crystal  symmetry  system  functional  remark  result  measured
ScOBr  Pmmn, no. 59  -  HSE06+D3(BJ)  doubtful  electron effective mass 1.53 m0  -
Mg5NbO6  C2/m, no. 12  -  MVS  doubtful: a missing or small moment may come from starting with too little spin, or none  density of electronic states g(E) within roughly 0.4 eV on either side of the Fermi level 0.567 states/eV per atom  -
KIn3P2Te2  P-4m2, no. 115  -  SevenNet-l3i5 (machine-learned potential)  -  formation energy from the elements -0.45 eV atom⁻¹  -
TiCl2  Fmm2, no. 42  (010)-plane biaxial strain: +1%  r²SCAN+D3(BJ)  -  atomic volume 19.5 Å3/atom  -
B3 BeTe  -  +2.4% uniaxial strain parallel to [110]  HSE  -  atomic volume 22.6 Å3/atom  -
In2Ga5P7  R3m  +1.5% uniaxial strain along [0001]  r²SCAN  -  lattice constant a 3.930 angstrom; unit-cell parameter c 68.93 angstrom; density ρ 4.295 g/cm^3; average distance from each atom to its closest neighbor 2.404 angstrom; shortest Ga–neighbor distance in the first coordination shell 2.368 angstrom; distance from gallium to the furthest atom in its first coordination sphere 2.401 angstrom  -
ZrAl3-type MnPd3  -  -  SCAN  -  net magnetic moment μ 1.27 μB/atom  -
C2H4Sb4  P21/c, no. 14  -  HSE06+D3(BJ)  doubtful: it includes the strain energy of another functional's geometry  formation energy from the elements 0.78 eV atom⁻¹  -
Ba4TiRu3O12  R-3m  at 7.5 GPa  GGA-PBEsol  -  density of electronic states g(E) within roughly 0.4 eV on either side of the Fermi level 0.458 states/eV per atom; spin polarization near the Fermi level -11.73 %; largest local spin magnetic moment μ_spin 0.722 Bohr magnetons  -
Lu3InC  Pm-3m, no. 221  (110)-plane biaxial strain: -0.8%  r²SCAN  -  atomic volume 21.4 Å3/atom  -
V3Cr3Sb2  R32, no. 155  at p = 10 GPa  MS-PBEl  -  density of electronic states g(E) within roughly 0.2 eV on either side of the Fermi level 0.733 states/eV per atom  -
Ba4Hf3O10  I4/mmm, no. 139  -  MACE-MPA-0 (machine-learned potential)  -  formation energy from the elements -3.43 eV atom⁻¹  -
CrRh2Te4  C2/m, no. 12  -3% equibiaxial strain in (100), other strain components zero  GGA-PBEsol  -  net magnetic moment μ 0.31 μB/atom  -
SrCuIn3  I4mm, no. 107  -  HSE  -  density of electronic states g(E) within roughly 0.2 eV on either side of the Fermi level 0.354 states/eV per atom  -
HRhS2  Pmn21  +1.6% biaxial strain in the (010) plane, other dimensions held  sX-LDA  doubtful: the k-points may have missed a band edge, or a crossing of bands  theoretical Eg^dir 1.596 eV  -
rutile VO2  P42/mnm  -  r²SCAN+D3(BJ)  -  net magnetic moment μ 0.33 μB/atom  -
TaTi2W3Al2  C2, no. 5  -  GGA-PBEsol  -  density of electronic states g(E) within roughly 0.2 eV on either side of the Fermi level 1.114 states/eV per atom  -
Zr5Al2Ge3  R-3m, no. 166  -  r²SCAN+D3(BJ)-ATM  -  theoretical electronic band gap 0.00 eV  -
MgLa2SiO6  R-3, no. 148  (0001)-plane biaxial strain: -2.4%  PBEsol0  -  theoretical electronic band gap 5.98 eV  -
Rh2O3(II)-type Fe2O3  -  (100)-plane biaxial strain: -1.5%  GGA-PBEsol  -  density of electronic states g(E) within roughly 0.4 eV on either side of the Fermi level 0.773 states/eV per atom; spin polarization near the Fermi level -79.60 %; largest local spin magnetic moment μ_spin 0.939 Bohr magnetons  unstrained Fe2O3 (R-3c): ordered moment 4.6 μB (for Fe)
MnRuRhGe  F-43m, no. 216  -  rMS-RPBEl  -  density of electronic states g(E) within roughly 0.2 eV on either side of the Fermi level 0.570 states/eV per atom; Fermi-surface average of vF 2.683 10⁵ m/s; spin polarization near the Fermi level 92.71 %; largest local spin magnetic moment μ_spin 3.546 Bohr magnetons  -
C8H4P2  P21/c  -  LDA  doubtful  electron effective mass 1.43 m0  -
In2CuMnS4  Amm2  -  HSEsol  -  largest local spin magnetic moment μ_spin 4.252 Bohr magnetons  -
MgZn3Hg2Te6  C2, no. 5  (001)-plane biaxial strain: -0.8%  HSE  -  lattice constant a 6.254 angstrom; unit-cell edge length b 18.95 angstrom; unit-cell parameter c 6.386 angstrom; density ρ 6.089 g/cm^3; average distance from each atom to its closest neighbor 2.700 angstrom; shortest Hg–neighbor distance in the first coordination shell 2.820 angstrom  -
Li2NbVS4  P-6m2, no. 187  -  HSE  -  theoretical electronic band gap 0.58 eV  -
cubic Cs2CuSbCl6  -  -  GGA-PBEsol  -  atomic volume 27.0 Å3/atom  -
FePdSe4  C2/m, no. 12  up-up-down spin configuration  rev-vdW-DF2+SOC  doubtful  ΔE vs. the FM-start solution 18.39 meV per Fe atom  -
chalcopyrite AgAlSe2  I-42d  -  HSE  -  atomic volume 24.7 Å3/atom  volume 23.83 Å³/atom (diffraction)
Sc2Ge2O7  P43212  -  GGA-PBEsol  -  theoretical electronic band gap 3.97 eV  -
WSnSeS3  -  isolated sheet, in the WReSeS3 lattice  HSE  -  theoretical electronic band gap 0.00 eV  -
alpha′-Ag3In  Pm-3m, no. 221  -  optPBE-vdW  -  density of electronic states g(E) within roughly 0.2 eV on either side of the Fermi level 0.320 states/eV per atom; Fermi-surface average of vF 11.78 10⁵ m/s; Voigt–Reuss–Hill shear modulus 18.64 GPa; Young's modulus E in the Hill approximation 51.60 GPa; elastic modulus C11 85.50 GPa; elastic modulus C12 68.31 GPa  Ag3In (alloy, P63/mmc): Young's modulus 82.3 GPa (303 K, nanoindentation)
Mg2Pt9Pd  P4/mmm, no. 123  -  PET-OMat-S (machine-learned potential)  -  incompressibility 192 GPa  -